DFT results

ilmenite-type MgTiO₃ was studied in PBE0, where its formation enthalpy equals -3.1 eV per atom. As measured, it has a formation enthalpy of -1573 kJ/mol (geikielite, rhombohedral, 298 K).
Within SCAN, KBO₂ (space group No. 167) is found to have a formation enthalpy of -2.5 eV per atom. Measurements on KBO2 (R-3c) find a formation enthalpy of -981.6 kJ/mol (298.15 K).
Within AM05, cubic GaP is found to have a formation enthalpy of -0.4 eV per atom. Measurements on it find a formation enthalpy of -24.4 kcal/mol (sphalerite, 298 K, dissociation pressure).
SrBi₂Nb₂O₉ (space group No. 36) was studied in PBE0, where its formation enthalpy equals -2.3 eV per atom.
CrC6O6 (space group Pnma) was studied in PBE0, where its formation enthalpy equals -0.7 eV per atom.
MgB₄ (space group No. 62) was studied in BEEF-vdW, with its ensemble's spread, where its formation enthalpy equals -0.1 eV per atom. Experiment gives it a formation enthalpy of -25.1 kcal/mol (298 K, high-temperature equilibrium).
C15 YIr2 (space group Fd-3m) was studied in BLYP, where its formation enthalpy equals -0.9 eV per atom. In experiments on it, the formation enthalpy is -178 kJ/mol (give or take 0.029, by direct-synthesis calorimetry).
Within vdW-DF-cx, LaRhO3 (space group Pnma) is found to have a formation enthalpy of -2.3 eV per atom.
Within optB86b-vdW, RbPSe₆ (space group No. 29) is found to have a formation enthalpy of -0.3 eV per atom.
ScAu₂ (space group No. 139) was studied in rVV10, where its formation enthalpy equals -0.8 eV per atom. As measured, ScAu2 (I4/mmm) has a formation enthalpy of -250.2 kJ/mol (high-temperature direct synthesis calorimetry).
O'3-NaNiO₂ (space group No. 12) was studied in BEEF-vdW, where its formation enthalpy equals -1.1 eV per atom.
Within r2SCAN+rVV10, corrected for spin-orbit coupling, CsCl-type TlBr (space group Pm-3m) is found to have a formation enthalpy of -0.9 eV per atom. Experimentally, TlBr (Pm-3m) has a formation enthalpy of -41.5 kcal/mol (298 K).
Within r2SCAN0, FeB-type ZrSi is found to have a formation enthalpy of -1.1 eV per atom. When ZrSi (Pnma) is measured, the formation enthalpy is -37 kcal/mol (FeB type, 298 K).
Within HSE06+D3, delafossite LaCuO₂ is found to have a formation enthalpy of -2.4 eV per atom.
cubic RbCaF₃ was studied in r2SCAN+D4, where its formation enthalpy equals -3.7 eV per atom.
Within HSE06 hybrid DFT, rhombohedral CsGeCl₃ is found to have a formation enthalpy of -1.4 eV per atom.
Within PBE0, Tl₂SeO₄ (space group No. 62) (remark: it relaxed far from the starting structure) is found to have a formation enthalpy of -0.8 eV per atom. As measured, it has a formation enthalpy of -151 kcal/mol (298 K).
SrMn₂As₂ (space group No. 164) was studied in r2SCAN meta-GGA, where its formation enthalpy equals -0.9 eV per atom.
Gd₄GaSbS₉ (space group No. 41) was studied in DFT (PBEsol), where its formation enthalpy equals -1.6 eV per atom.
TeCl4 (space group C2/c) was studied in DFT (PBEsol), where its formation enthalpy equals -0.7 eV per atom. Experiment gives TeCl4 (C2/c) a formation enthalpy of -326.4 kJ/mol (298 K).
orthorhombic Sb₂Se₃ (space group No. 62) was studied in HSE06, corrected for spin-orbit coupling, where its formation enthalpy equals -0.3 eV per atom. Experimentally, Sb2Se3 (Pnma) has a formation enthalpy of -30.5 kcal/mol (298 K, high-temperature calorimetry).
orthorhombic perovskite ScAlO₃ was studied in optB88-vdW, where its formation enthalpy equals -3.6 eV per atom.
Within SCAN, Cs2CuCl4 (space group Pnma) is found to have a formation enthalpy of -1.7 eV per atom.
Within BLYP, monoclinic CuO (space group No. 15) is found to have a formation enthalpy of -0.7 eV per atom. Experimentally, it has a formation enthalpy of -165.3 kJ/mol (tenorite, 298 K).